DFT results

* La2PdTe3 (P3m1): DFT (PBE) volume 37.2 Å³/atom
* zincblende TlSb: r2SCAN meta-GGA volume 37.5 Å³/atom [experimental value: TlSb (Pm-3m): volume 28.76 Å³/atom (diffraction)]
* TaNb₂MoS₈ (Cm): r²SCAN+rVV10 volume 19.2 Å³/atom
* Ni₂(BO₃)(CO₃) (P2/c): r2SCAN meta-GGA volume 8.6 Å³/atom
* YHf₄OsAu₄ (P4/m): DFT (PBE) volume 19.9 Å³/atom
* KAcTe₂ (Fm3̄m): r²SCANh volume 34.4 Å³/atom
* Pt₂SnTe₂ (P6₃/mmc): r²SCAN+rVV10 volume 22.9 Å³/atom
* La2Ni2O5 (Pbam): r2SCAN meta-GGA volume 12.4 Å³/atom
* IrTe₂I (Pca2₁): r²SCAN+D4 volume 27.7 Å³/atom
* LiBeNbO₃ (P3m1): r2SCAN meta-GGA volume 8.8 Å³/atom
* Rb₂K₄O₃ (C2/m): HSE06 hybrid DFT volume 23.2 Å³/atom
* CsTiCl₄ (P4/mmm): r²SCAN+U+rVV10 volume 31.4 Å³/atom
* MgGe₂F₆ (C2/c): DFT (PBE) volume 21.2 Å³/atom
* BaSi3P4Se (I212121): r²SCAN+rVV10 volume 21.8 Å³/atom
* RbCr2F6 (P2/m): r²SCAN+U volume 14.6 Å³/atom
* AuGaTe₂ (I4̄2d): r²SCAN+rVV10 volume 29.6 Å³/atom